Simulation summary

Q: What does AM05 give for tungsten phosphide [P6$_{3}$/mmc, #194] (at a pressure of 10 GPa)?
A: The DOS near E$_{F}$ (about ±0.2 eV) is 0.352 states/eV per atom and the enthalpy per atom referenced to the WC-type polymorph is 65.98 meV per atom.

Task: estimate the vdW-DF-cx result for NiCu$_{3}$ [Cmmm, #65] (at a pressure of 6 GPa).
Answer: DOS near E$_{F}$ (about ±0.2 eV) 0.490 states/eV per atom and mean Fermi speed 5.641 10⁵ m/s

Task: estimate the PBE+SOC result for PtTe2 [P-3m1] (-1.5% biaxial strain in the (10-10) plane).
Answer: DOS near E$_{F}$ (about ±0.2 eV) 0.433 states/eV per atom and mean Fermi speed 5.180 10⁵ m/s

Task: estimate the PBEsol result for InSn [Cmme].
Answer: DOS near E$_{F}$ (about ±0.2 eV) 0.470 states/eV per atom and mean Fermi speed 10.10 10⁵ m/s

Task: estimate the PBEsol result for TaVCo4 [F-43m] (-1.2% uniaxial strain along [001]).
Answer: DOS near E$_{F}$ (about ±0.2 eV) 1.749 states/eV per atom, DOS spin polarization near E$_{F}$ -2.15 %, maximum site-projected spin moment 0.131 μB, strain energy per atom 1.478 meV per atom and tension-positive uniaxial stress -3.421 GPa

Q: What does r²SCAN give for HfZrN$_{2}$ [Pmma, #51] (-2.4% biaxial strain parallel to (010))?
A: The DOS near E$_{F}$ (about ±0.2 eV) is 0.230 states/eV per atom, the strain energy per atom is 27.09 meV per atom and the mean in-plane normal stress in the tension-positive convention is -15.61 GPa.

Q: What does PBE give for WMoN2 [P-3m1] (-0.5% biaxial strain in the (0001) plane)?
A: The DOS near E$_{F}$ (about ±0.2 eV) is 0.448 states/eV per atom, the mean Fermi speed is 7.255 10⁵ m/s, the strain energy per atom is 1.258 meV per atom and the mean in-plane normal stress in the tension-positive convention is -3.398 GPa.

Q: What does PBE give for HfSi$_{3}$C$_{2}$Ge$_{2}$ [Cm, #8]?
A: The DOS near E$_{F}$ (about ±0.2 eV) is 0.129 states/eV per atom.

Q: What does LDA give for Ga$_{3}$AlN$_{3}$Sb [P3m1, #156]?
A: The DOS near E$_{F}$ (about ±0.2 eV) is 0.169 states/eV per atom.

Q: What does PBE+D3(BJ) give for BiTaSe$_{4}$ [P-6m2, #187] (+3% biaxial strain parallel to (0001))?
A: The DOS near E$_{F}$ (about ±0.2 eV) is 0.828 states/eV per atom, the strain energy per atom is 15.18 meV per atom and the mean in-plane normal stress in the tension-positive convention is 3.321 GPa.

Q: What does PBE give for YCo2Pb2 [I4/mmm]?
A: The DOS near E$_{F}$ (about ±0.2 eV) is 0.809 states/eV per atom, the DOS spin polarization near E$_{F}$ is 0.79 % and the maximum site-projected spin moment is 0.782 μB.

Task: estimate the RPBE result for NiPt [P4/mmm, #123] (in the NiFe lattice).
Answer: DOS near E$_{F}$ (about ±0.2 eV) 1.470 states/eV per atom, mean Fermi speed 3.364 10⁵ m/s, DOS spin polarization near E$_{F}$ -35.80 % and maximum site-projected spin moment 0.570 μB
Experiment gives unstrained Ni0.5Pt0.5 (alloy, Fm-3m) an ordered moment of 0.28 μB (for Ni, magnetic diffuse neutron scattering).